Calculations on PPdSr [No. 187] with r2SCAN yield a phonon-limited resistivity at 300 K of 22 μΩ cm.
With r2SCAN, we obtain for Hg2SSe4TeZn4 [No. 5] (under +3.6% shear between [100] and [010]) a calculated smallest direct gap of 0.747 eV.
With HISS, we obtain for CGe3Si2 [No. 156] a lowest optical phonon at the zone centre (negative if imaginary) of 81.57 cm⁻¹.
With r2SCAN, we obtain for Al3BaSi [No. 107] (same cell size and shape as BaGa3Si) a mean distance from the Al site to its first shell of neighbours of 2.648 Å.
With r2SCAN, we obtain for GeSi2 [I41/amd] (at 1.5 GPa) (remark: doubtful: two programs disagree under PBEsol) a lattice thermal conductivity along the c axis at 300 K of 55.36 W/(m K).
Measurements on unstrained Pb0.8Sn0.2S (alloy, Pnma) find a band gap of 1.22 eV (295 K, diffuse reflectance). Calculations on Pb4S5Sn [No. 166] (same cell size and shape as Pb4SnSe5) with r2SCAN yield a calculated band gap of 0.8 eV.
With LDA, we obtain for BaP2Pd2 [No. 123] a volume of 19 Å³/atom.
Calculations on Hf2In2N [No. 166] with MS-B86bl yield a density of states within about 0.2 eV of the Fermi level of 0.369 states/eV per atom.
Calculations on NiInSn [Ima2] with HSE06 yield a lowest optical phonon at the zone centre (negative if imaginary) of 92.00 cm⁻¹.
With HSEsol, we obtain for Ge2NbTa2Zr [No. 99] a calculated band gap of 0.0 eV.
Calculations on Rh3Pd [I4/mmm] with rSCAN yield a density of states within about 0.2 eV of the Fermi level of 1.515 states/eV per atom and a mean Fermi velocity of 3.469 10⁵ m/s.
Calculations on ordered Cd0.5Zn0.5S0.5Se0.5 [No. 160] (under uniaxial strain of -3% in the [0001] direction) with PBEsol yield a volume of 23 Å³/atom.
With HSE06, we obtain for Hf2IrSi2 [No. 71] an elastic Debye temperature of 400.0 K.
With revTPSS, we obtain for ordered Rb0.5K0.5ZnAs [No. 164] a mean electron mass of 0.06 m_e.
With r2SCAN, we obtain for LaZrTaO6 [P42nm] a calculated band gap of 3.7 eV.
With PBEsol, we obtain for AgAl2CuTe4 [No. 121] a volume of 28 Å³/atom.